DFT results

[GGA-PBEsol] HfMo2TiN2 (Pm): ΔEf = -0.99 eV atom⁻¹
[HSEsol] cubic LiTeF6 (Fm-3m), in the AgTeF6 lattice: average DOS within approximately ±0.2 eV of the Fermi level = 0.483 states/eV per atom
[r²SCAN+rVV10] monoclinic LiInCaS3 (C2/m) (remark: doubtful): hole effective mass mh* harmonically averaged over directions = 0.905 m₀
[DFT-LDA] monoclinic BiSbTe2Br2 (Pm): computed direct band gap = 0.914 eV
[OFR2] orthorhombic MgZrSc2 (Pmm2): average DOS within approximately ±0.2 eV of the Fermi level = 1.413 states/eV per atom, avg. Fermi velocity vF = 1.913 10⁵ m/s
[OFR2] Sr2Mg2Pt2Si3Ge (C2): ΔEf = -0.66 eV atom⁻¹
[PET-OMat-S (machine-learned potential)] trigonal PbSnGe2 (P3m1): shear modulus (VRH average) = 22.53 GPa, polycrystalline Young's modulus (Hill) = 57.00 GPa, elastic stiffness coefficient c11 = 74.92 GPa, elastic stiffness coefficient c12 = 24.93 GPa, elastic stiffness coefficient c13 = 21.22 GPa, elastic stiffness coefficient c33 = 79.28 GPa
[DFT-LDA] monoclinic ZrS3 (P2_1/m), ε_[100] = +0.75%, uniaxial: computed electronic band gap = 0.96 eV; vs expt.: unstrained ZrS3 (ZrSe3 type, P21/m): optical gap 2.2 eV (optical absorption)
[G0W0+BSE] orthorhombic BiBa2KO5 (Immm): lowest direct exciton binding energy = 0.948 eV, lowest bright exciton energy = 3.234 eV, real part of the complex refractive index at 589 nm with excitonic effects = 2.022
[HSE] orthorhombic PtPdNa2P2S8 (Fmmm): ΔEf = -0.70 eV atom⁻¹
[HSE] monoclinic Hg3PClI2 (Pm): electron effective mass = 0.18 m₀
[r²SCAN] tetragonal Cd4ScZr3 (I4mm): atomic volume = 22.0 Å³ per atom
[DD-RSH-CAM] monoclinic K4H2ClBr (P2/m), (001)-plane biaxial strain: -1.5%: computed electronic band gap = 6.63 eV
[DFT-LDA] r-BN (R3m): computed direct band gap = 4.601 eV; vs expt.: BN (hexagonal layered, P63/mmc): smallest direct gap 6.36 eV (film, 300 K, photocurrent excitation spectroscopy)
[r²SCAN+rVV10] trigonal TiHf2Ba3O9 (P-3m1): electron effective mass = 0.75 m₀
[r²SCAN] monoclinic ZrCaF6 (C2/m) (remark: without LO-TO splitting): maximum zone-center phonon frequency (no LO-TO splitting) = 629 1/cm; vs expt.: ZrCaF6 (Fm-3m): highest zone-centre phonon 637 cm⁻¹ (powder, 295 K, micro-Raman)
[HSE] triclinic NiK4Sb2S8 (P-1), in the K4NiP2S8 lattice (remark: without LO-TO splitting): maximum zone-center phonon frequency (no LO-TO splitting) = 424 1/cm
[HISS] monoclinic ZrCdGeO5 (C2/c): computed electronic band gap = 5.42 eV
[HSE] trigonal Zn3Hg3Mg2Se8 (P3m1): computed direct band gap = 0.879 eV, hole effective mass mh* harmonically averaged over directions = 0.313 m₀
[rev-vdW-DF2] trigonal Sn2HfC3 (P3m1): ΔEf = 0.49 eV atom⁻¹
[r²SCAN] tetragonal GaCuAu4As (P4/mmm) (remark: doubtful: the k-mesh, or the interpolation on it, may be too coarse): unit-cell edge length a = 4.197 Å, lattice constant c = 6.988 Å
[PET-MAD-S 1.6 (machine-learned potential)] Hf4Ru (I4/m): lowest optical phonon frequency at Γ (imaginary shown as negative) = 61.51 1/cm
[PET-OMat-S (machine-learned potential)] tetragonal CuCs5O2Te (P4/mmm): bulk modulus = 17 GPa
[GGA-PBEsol] tetragonal AlCuSiSe4 (I-4): ΔEf = -0.52 eV atom⁻¹